At the MS2 level, CdBi2 (space group No. 98) shows a cell volume per atom of 33.1 A^3/atom.
According to r2SCAN, ordered ZnS0.2Te0.8 (space group No. 160) has a cell volume per atom of 26.7 A^3/atom.
According to PBE+D3(BJ), MgI2O6 (space group No. 143) (biaxial ε∥ = -0.8%, (0001) plane) has a cell volume per atom of 14.1 A^3/atom.
At the GFN1-xTB (tight binding) level, PbSi5C6 (space group No. 156) (biaxial ε∥ = -1.2%, (0001) plane) shows a cell volume per atom of 11.9 A^3/atom.
Experiment gives LiAlO2 (P41212) a volume of 10.52 Å³/atom (diffraction). According to optB88-vdW, LiAlO2 (space group R3m) has a cell volume per atom of 9.2 A^3/atom.
According to LDA, NiBNP (space group No. 187) (biaxial ε∥ = +2.4%, (0001) plane) has a cell volume per atom of 12.5 A^3/atom.
According to PBEsol, Mg2CdFeO4 (space group P4/mmm) (at 2.5 GPa) has a cell volume per atom of 11.4 A^3/atom.
According to PBE+U, Sr4Ir3CrO12 (space group No. 2) has a cell volume per atom of 12.5 A^3/atom.
According to PBE+D3(BJ), ordered Ga0.6Al0.4P0.2As0.8 (space group No. 160) has a cell volume per atom of 22.4 A^3/atom.
At the PBE level, TiRu3Al2 (space group No. 164) shows a cell volume per atom of 13.9 A^3/atom.
At the PBE level, La2RuCuSb4 (space group No. 115) (biaxial ε∥ = -0.5%, (100) plane) shows a cell volume per atom of 25.4 A^3/atom.
When LaC2 (I4/mmm) at ambient pressure is measured, the volume is 16.95 Å³/atom (diffraction). According to r²SCAN+D4, tetragonal lanthanum dicarbide (external pressure of 2 GPa) has a cell volume per atom of 16.6 A^3/atom.
At the PET-OMat-S (machine-learned potential) level, In3AuSn (space group Cm) (remark: doubtful) shows a cell volume per atom of 26.4 A^3/atom.
At the PBE+D3(BJ) level, NbMo3S8 (space group No. 25) (biaxial ε∥ = -2.4%, (010) plane) shows a cell volume per atom of 16.8 A^3/atom.
At the PBE+U level, Na2Cr3SbO8 (space group No. 166) shows a cell volume per atom of 12.2 A^3/atom.
At the PBE level, Er2Fe3CoSi4 (space group No. 115) shows a cell volume per atom of 14.6 A^3/atom.